At the PBEsol level, ordered Hf₀.₅Zr₀.₅O₂ [No. 59] (-2% biaxial strain in the (001) plane) shows a mean atomic volume of 11 Å³ per atom.

At the PBE level, ordered InGa₀.₅Al₀.₅Se₃ [No. 187] shows a B0 of 57 GPa.

At the PBEsol level, chalcopyrite CuInSe₂ (+2.4% biaxial strain in the (100) plane) shows a cell parameter along the c axis of 11.88 Å, a volumetric mass density of 5.709 g/cc, an average distance from each atom to its closest neighbor of 2.467 Å, a minimum distance from Cu to its nearest neighbors of 2.413 Å, a maximum distance from Cu to its first-shell neighbors of 2.415 Å and an out-of-plane strain normal to (100) of -3.279 %. In experiments on unstrained CuInSe2 (chalcopyrite, I-42d), the density is 5.77 g/cm³. In experiments on unstrained CuInSe2 (tetragonal, I-42d), a = 5.751, c = 11.552 Å.

At the PBEsol level, AlN [F-43m] (-1% biaxial strain in the (111) plane) shows a mean atomic volume of 10 Å³ per atom. In the lab, unstrained AlN (P63mc) shows a volume of 10.43 Å³/atom (diffraction).

According to PBE, ordered Sn₀.₅Si₀.₅O₂ [No. 82] has a lowest zone-center optical phonon frequency (negative if imaginary) of 116.4 cm⁻¹, a mean clamped-ion dielectric constant of 2.612, a zero-frequency electronic refractive index (directional average) of 1.616 and a Δn (ne − no) of 0.020.

At the AM05 level, Sr₂GaTaO₆ [No. 87] (-3% uniaxial strain along [001]) shows a computed band gap Eg of 4.1 eV.

At the PBEsol level, Ti₂TaVO₈ [No. 25] (+1.5% shear strain between [100] and [001]) shows an average distance from each atom to its closest neighbor of 1.859 Å, a minimum distance from Ti to its nearest neighbors of 1.812 Å and a maximum distance from Ti to its first-shell neighbors of 1.985 Å.

At the PBEsol level, KCuVN2 [P-4m2] shows a near-Fermi-level density of states (DOS, window half-width ≈ 0.2 eV) of 0.396 states/eV per atom, a spin polarization near the Fermi level of 37.68 % and a maximum spin magnetic moment on a single atom of 0.654 μB.

According to PBE, GdFePt [No. 74] (+2.4% biaxial strain in the (001) plane) has a computed band gap Eg of 0.0 eV.

According to MACE-MPA-0 (machine-learned potential), MoMnHgAl₉ [No. 187] has a C44 of 8.72 GPa.

At the PBE+U level, AgNiVF₆ [No. 150] shows a mean atomic volume of 13 Å³ per atom.

At the r2SCAN level, Cs₃CoF₆ [No. 225] (remark: not the ground state) shows a computed band gap Eg of 0.0 eV.

According to MACE-MPA-0+D3(BJ) (machine-learned potential), ordered Ba₀.₅Sr₀.₅ZrO₃ [No. 225] (remark: without LO-TO splitting) has a highest-frequency Γ mode without LO–TO splitting of 801 cm⁻¹.

According to PET-MAD-S 1.6 (machine-learned potential), tetragonal PbTiO3 [P4mm] (+0.8% biaxial strain in the (001) plane) has a lowest zone-center optical phonon frequency (negative if imaginary) of 88.54 cm⁻¹.

According to GFN1-xTB (tight binding), fluorite-type CoSi₂ (+3% uniaxial strain along [110], other dimensions held) has a strain-induced change in total energy of 8.917 meV atom⁻¹ and a uniaxial stress (tension positive) of 6.599 GPa.

According to LDA, Cs₂HF [No. 166] (+2.4% uniaxial strain along [0001]) (remark: doubtful) has a lowest zone-center optical phonon frequency (negative if imaginary) of 45.68 cm⁻¹.

According to PBE, ordered Sc₀.₈In₀.₂N [No. 87] has a mean atomic volume of 12 Å³ per atom.

According to PET-OMat-S (machine-learned potential), Mn₂CoAuSb₂ [No. 160] has a ΔHf of -0.1 eV per atom.

At the MACE-MPA-0+D3(BJ) (machine-learned potential) level, VBrCl [No. 8] (at 2 GPa) (remark: doubtful) shows a mean atomic volume of 22 Å³ per atom.

According to PBE, RuRh₃Co₂ [No. 12] (+2.4% biaxial strain in the (001) plane) has a near-Fermi-level density of states (DOS, window half-width ≈ 0.2 eV) of 1.459 states/eV per atom, a spin polarization near the Fermi level of -4.87 % and a maximum spin magnetic moment on a single atom of 1.448 μB.

At the PET-MAD-S 1.6 (machine-learned potential) level, K₂Li₂AsBr [No. 160] shows a ΔHf of -0.9 eV per atom.

At the PBE level, Ge3Si3N8 [C2] (+2.4% biaxial strain in the (010) plane, other dimensions held) (remark: doubtful) shows a direction-averaged hole mass mh (harmonic mean) of 1.422 m_0 and a strain-induced change in total energy of 17.62 meV atom⁻¹.

According to PBEsol, Ga₂InN₃ [No. 71] has an elastic Debye temperature θD of 593.2 K.

At the PBEsol level, a free-standing 2D crystal of Sb₂SeTe₂ (+3% biaxial strain in its plane) shows a computed band gap Eg of 0.5 eV.